First-principles data

In the lab, ZnPS3 (C2/m) shows a = 5.97 Å (on the paper's own axes) and a density of 3.18 g/cm³ (monoclinic). We ran PBE+D3(BJ) on ZnPS3 [C2/m] and found that its a is 5.922 Å, its unit-cell parameter b is 10.26 Å, its unit-cell parameter c is 6.653 Å, its calculated density is 3.311 g/cm^3, its avg. NN distance rNN is 2.135 Å and its β (conventional cell) is 107.1 deg.